Computed values

According to r2SCAN, SrCuSi (P63/mmc, no. 194) has an energy of formation of -0.4 eV per atom.

At the r2SCAN level, V3Os5Si (P-6, no. 174) shows an energy of formation of -0.1 eV per atom.

At the r2SCAN level, Li6SmOs (P4/nmm, no. 129) (remark: 4f moments left out) shows a net moment of 0.0 μB per atom.

At the PBEsol, Reuss's bound at 300 K level, Mg4Zr5Ni6 (Amm2, no. 38) shows a Reuss bulk modulus at 300 K by PBEsol of 105 GPa.

At the r2SCAN+U level, tavorite-type LiCo(SO4)F shows a largest atomic moment of 2.62 μB, a magnetisation of 0.00 T and a lead of parallel spins over the best other order of -7 meV per magnetic atom.

According to HSE06+D3, Cs2S (P63/mmc) has a theoretical band gap of 3.0 eV.

According to r2SCAN, Ca2LaTi2N5 (I4/mmm, no. 139) has a density of 4.41 g/cm³ and a cohesive energy of 5.75 eV/atom.

According to r2SCAN+rVV10, TiOSe (Pmmn, no. 59) has a volume of 17 Å³ per atom.

According to r2SCAN, BaRu2P2 (I4/mmm, no. 139) has a density of 6.69 g/cm³, a cohesive energy of 5.36 eV/atom and a states at Fermi level of 0.32 per eV per atom.

At the r2SCAN+rVV10 level, AgGaI4 (P21/c) shows a volume of 36 Å³ per atom.

At the HSE06 level, Pb2BeF6 (C2/c, no. 15) shows a theoretical least direct gap of 6.14 eV, a density of 6.76 g/cm³ and an energy above competing phases of 1 meV/atom.

At the PBEsol level, LaB2O4Cl (P-1, no. 2) shows a density of 4.06 g/cm³.

According to r2SCAN+U, Cr3F7 (Cmmm, no. 65) has a net moment of 0.0 μB per atom.

At the r2SCAN level, KC8Br (Pmmm, no. 47) shows a volume of 15 Å³ per atom.

At the r2SCAN level, NaMnF3 (P1, no. 1) shows a volume of 13 Å³ per atom. As measured, NaMnF3 (Pnma) has a volume of 12.76 Å³/atom (diffraction).

At the r2SCAN level, rhombohedral InSe shows a density of 5.23 g/cm³, an energy above competing phases of -61 meV/atom and a cohesive energy of 3.14 eV/atom. Experiment gives InSe (R3m) a density of 5.53 g/cm³ (rhombohedral).

At the HSE06 level, KPbSb (P63mc) shows a volume of 39 Å³ per atom.

At the r2SCAN level, NaCu3Mg4O12 (Im-3, no. 204) shows a volume of 11 Å³ per atom.

According to r2SCAN, SrCdGe (P63/mmc) has a shear modulus of 33.8 GPa and a Young's modulus of 81 GPa.

At the r2SCAN level, Nb2Be2Zn (P4/mbm, no. 127) shows a net moment of 0.0 μB per atom.

According to r2SCAN+U, CuMn2O4 (Imma, no. 74) has a volume of 11 Å³ per atom. Experimentally, CuMn2O4 (Fd-3m) has a volume of 10.25 Å³/atom (diffraction).

At the r2SCAN level, MgRhBi (Pnma, no. 62) shows a volume of 20 Å³ per atom.

At the r2SCAN level, FeCoTlAs2 (P4/nmm, no. 129) shows an energy of formation of -0.1 eV per atom.

According to r2SCAN+U, NaCuV2Cl6 (R3, no. 146) has an energy of formation of -1.5 eV per atom.